First-principles data

r²SCAN run on Li2Mn3O7 in P-1, (1-10) surface finished: ionisation energy = 5.5 eV
r²SCAN run on MgGeAs2 in I-42d, (116) surface finished: surface energy γ = 0.7 J m⁻²
r²SCAN run on Cr5S8 in C2/m finished: rigidity modulus = 45 GPa, modulus of elasticity in tension = 112 GPa
HSE06 run on CsTb2CuSe4 in Cmcm (remark: 4f levels left out) finished: calculated Eg (direct) = 1.90 eV
r²SCAN run on CrIn3O6 in R-3, rhombohedral, (11-23) face (remark: may be polar) finished: surface energy γ = 1.4 J m⁻²
r²SCAN run on pyroxene-type GaBiO3 finished: B0 = 94 GPa
r²SCAN run on Ga3Mn in P42/mnm, tetragonal finished: heat of formation = -0.1 eV atom⁻¹
r2SCAN+U run on CaCuO2 in Cmmm finished: theoretical density = 4.79 g/cm^3, signed distance to the hull of all other phases (positive above) = 54 meV atom⁻¹
r2SCAN+rVV10 run on InZnAsSe in P-4m2, tetragonal, (113) face finished: surface energy γ = 0.8 J m⁻²
r²SCAN run on Co2CaH6 in Pmma, orthorhombic finished: theoretical density = 3.73 g/cm^3, signed distance to the hull of all other phases (positive above) = 80 meV atom⁻¹, E_coh per atom = 3.07 eV atom⁻¹, Fermi-level density of states = 0.15 per eV per atom
r2SCAN+D4 run on P4O7Se in P-1, triclinic, (1-10) face finished: surface energy γ = 0.1 J m⁻²
HSE06 run on Li2W2O7 in P-1 finished: HSE06 bulk modulus = 63.5 GPa, shear modulus (HSE06) = 31 GPa, HSE06 Young's modulus = 81 GPa
r2SCAN+rVV10 run on Sn4Mn in I4/mmm, tetragonal finished: cell volume per atom = 25 Å³ per atom
r2SCANh run on Ta4Ba3O12 in Im-3m, cubic finished: theoretical density = 8.39 g/cm^3, signed distance to the hull of all other phases (positive above) = 38 meV atom⁻¹
r2SCAN+rVV10 run on PrNaTe2 in R-3m, rhombohedral finished: heat of formation = -1.6 eV atom⁻¹
HSE06 run on CuCd2GaTe4 in I-4 finished: calculated Eg (direct) = 1.26 eV, theoretical density = 5.77 g/cm^3, signed distance to the hull of all other phases (positive above) = 12 meV atom⁻¹
r2SCAN+rVV10 run on MgAg2SiTe4 in I-4, tetragonal finished: B0 = 46 GPa
r²SCAN run on Ti2MnS6 in P-3m1, trigonal finished: mean discharge potential against lithium with a lower cut-off of 0.05 V = 1.34 V, lithium storage capacity with a lower cutoff voltage of 0.05 V = 938 mAh/g, volume change on Li uptake down to 0.05 V = 79 %
derived from AFQMC on cohesion (with the RPA's size correction) run on BaAl2O7B2 in R32, rhombohedral finished: correlation energy contribution to cohesion = 1.71 eV atom⁻¹
r²SCAN run on Pb6CaSr in P4/mmm, tetragonal, (113) face finished: surface energy γ = 0.5 J m⁻²
r2SCAN+rVV10 run on HfCa6O8 in Fm-3m, cubic finished: cell volume per atom = 14 Å³ per atom
revTPSS run on Zn3PdSc4 in P4/mmm, tetragonal finished: net magnetization = 0.0 μB per atom
r2SCAN+rVV10 run on AlYTe3 in Cmc21, orthorhombic finished: B0 = 26 GPa
r²SCAN run on IrZr in Cmcm, orthorhombic finished: cell volume per atom = 18 Å³ per atom [expt.: IrZr (Pm-3m): volume = 18.26 Å³/atom (diffraction)]